TiRu2AgAl2 (Cmmm) by r²SCAN -> volume 14.3 Å³ per atom
Li2CaLa3Co3Cu3 (C2) by r²SCAN -> volume 20.3 Å³ per atom
cubic La₃ScS₄ (Pm3̄m) by SevenNet-0 (machine-learned potential) -> volume 23.7 Å³ per atom
ε-Au₃In, -1.5% biaxial strain in the (001) plane by GGA-PBEsol -> volume 17.7 Å³ per atom; vs lab value: unstrained Au3In (Pmmn): volume = 17.98 Å³/atom (diffraction)
tetragonal MoRu₃ (I4/mmm) by r²SCAN -> volume 14.0 Å³ per atom
monoclinic Pb₄ZnCuO₆ (C2/m) by GGA-PBEsol -> volume 15.1 Å³ per atom
orthorhombic NbPt₂ (Immm) by GGA-PBEsol -> volume 15.5 Å³ per atom; vs lab value: volume = 15.60 Å³/atom (diffraction)
hexagonal CaCu₂Al₃ (P6/mmm) by vdW-DF2 -> volume 18.4 Å³ per atom
tetragonal ordered Cs₀.₅Na₀.₅MgSb₀.₂₅As₀.₇₅ (I4mm) by optPBE-vdW -> volume 31.0 Å³ per atom
Au2SiSe3 (Imm2) by r²SCAN+SOC -> volume 24.3 Å³ per atom
tetragonal ordered TaSi₁.₅Ge₀.₅C₂ (I4̄m2) by HSE -> volume 13.6 Å³ per atom
tetragonal Ti₃Cu₄ (I4/mmm) by GAM -> volume 14.5 Å³ per atom; vs lab value: volume = 13.86 Å³/atom (diffraction)
tetragonal ScTa₃Ag₄ (I4mm) by SOGGA11 -> volume 18.8 Å³ per atom
rhombohedral Al₆Si₅ (R3̄c) by MACE-MPA-0 (machine-learned potential) -> volume 19.3 Å³ per atom
tetragonal Hf₃LiAl₂ (P4/mmm) by PET-MAD-S 1.6 (machine-learned potential) -> volume 18.7 Å³ per atom
rhombohedral TiNbMo₃ (R3m) by HSE -> volume 15.9 Å³ per atom
monoclinic ZrTiN₂O (C2/m) by r²SCAN+rVV10 -> volume 12.1 Å³ per atom
tetragonal Pt₅AlGe (P4/mmm) by r²SCAN+SOC -> volume 15.5 Å³ per atom
tetragonal NbF₄ (I4/mmm), -1% uniaxial strain along [100] by r²SCAN+rVV10 -> volume 12.8 Å³ per atom
CV2 (P-3m1) by vdW-DF-cx -> volume 10.7 Å³ per atom; vs lab value: CV2 (Pbcn): volume = 10.99 Å³/atom (diffraction)
monoclinic Sn₄S₅O (Cm) by rVV10 -> volume 24.9 Å³ per atom
monoclinic Cs₂SnCd₂Te₄ (C2/m) by r²SCAN+SOC -> volume 38.9 Å³ per atom
trigonal K₃LuTa₂O₈ (P3̄m1) by GGA-PBEsol -> volume 17.1 Å³ per atom
tetragonal ordered Sr₀.₅Ca₀.₅La₂InN (I4/mmm), +2.4% uniaxial strain along [110] by r²SCAN+SOC -> volume 27.2 Å³ per atom
AgAuAl2O4 (P-6m2), at 5 GPa by SCAN -> volume 10.7 Å³ per atom
tetragonal YTiSi (P4/nmm) by LDA -> volume 19.4 Å³ per atom
WAg (P4/nmm) by GGA-PBEsol -> volume 16.4 Å³ per atom
CsRb2MgBr5 (Immm) by PET-MAD-S 1.6+D3(BJ) (machine-learned potential) -> volume 36.3 Å³ per atom
SrGeTeO6 (P312) by r²SCAN -> volume 13.5 Å³ per atom; vs lab value: volume = 13.34 Å³/atom (diffraction)
orthorhombic YZn₂GaAl (Imm2) by MACE-MPA-0 (machine-learned potential) -> volume 18.5 Å³ per atom
tetragonal Au₃Cu (I4/mmm), -1.2% biaxial strain in the (100) plane by EAM (force field) -> volume 15.3 Å³ per atom; vs lab value: unstrained Au3Cu (Pm-3m): volume = 17.07 Å³/atom (diffraction)
SnPb3S3Se (Pmmm) by HSEsol -> volume 25.9 Å³ per atom